Experimentally, Tm3Ni13B2 (P6/mmm) has a = 4.925 Å (298 K). At the GGA-PBE level, hexagonal Tm3Ni13B2 (P6/mmm) shows a lattice constant a of 4.898 angstrom and a length of lattice vector c of 10.87 angstrom.
According to PBE+D3(BJ), monoclinic CdPTe3 (C2/m) has a lattice constant a of 6.987 angstrom, a b of 12.10 angstrom, a length of lattice vector c of 7.431 angstrom, a density of 5.837 g/cm3, a mean nearest-neighbour (NN) spacing of 2.529 angstrom and a β angle of the conventional unit cell of 107.6 °.
As measured, LiC (Immm) has a = 3.652, b = 4.831, c = 5.434 Å (diffraction, on the paper's own axes). As measured, unstrained LiC (orthorhombic, Immm) has a density of 1.31 g/cm³ (X-ray). At the GGA-PBEsol level, orthorhombic LiC (Immm) ((001) in-plane biaxial strain of +2.4%) shows a lattice constant a of 3.659 angstrom, a b of 4.923 angstrom, a length of lattice vector c of 5.266 angstrom, a density of 1.327 g/cm3, a mean nearest-neighbour (NN) spacing of 1.741 angstrom and a minimum first-shell distance around C of 1.261 angstrom.
At the GGA-PBE level, orthorhombic Ho2Cr3C6 (Cmmm) shows a lattice constant a of 7.765 angstrom, a b of 8.442 angstrom and a length of lattice vector c of 3.518 angstrom.
According to r²SCAN, tetragonal ordered Sn0.5Ge0.5N (I-42d) (under an applied pressure of 16 GPa) has a lattice constant a of 5.499 angstrom, a length of lattice vector c of 6.760 angstrom, a density of 7.128 g/cm3, a mean nearest-neighbour (NN) spacing of 1.995 angstrom, a minimum first-shell distance around Ge of 1.835 angstrom and a maximum distance from Ge to its first-shell neighbors of 1.835 angstrom.
At the GGA-PBE level, Si7C4Ge3 (R3m) (-0.75% biaxial strain in the (0001) plane) shows a lattice constant a of 3.281 angstrom, a length of lattice vector c of 63.17 angstrom, a density of 3.913 g/cm3, a mean nearest-neighbour (NN) spacing of 2.009 angstrom, a minimum first-shell distance around Ge of 2.306 angstrom and a maximum distance from Ge to its first-shell neighbors of 2.421 angstrom.
According to GGA-PBE, trigonal Ru5Co (P-3m1) ((0001) in-plane biaxial strain of +1.5%) has a lattice constant a of 2.745 angstrom, a length of lattice vector c of 25.05 angstrom, a density of 11.47 g/cm3, a mean nearest-neighbour (NN) spacing of 2.608 angstrom, a minimum first-shell distance around Co of 2.564 angstrom and a maximum distance from Co to its first-shell neighbors of 2.745 angstrom.
According to GGA-PBE, cubic Ti6Fe7Ga8Al8 (Fm-3m) has a lattice constant a of 11.89 angstrom.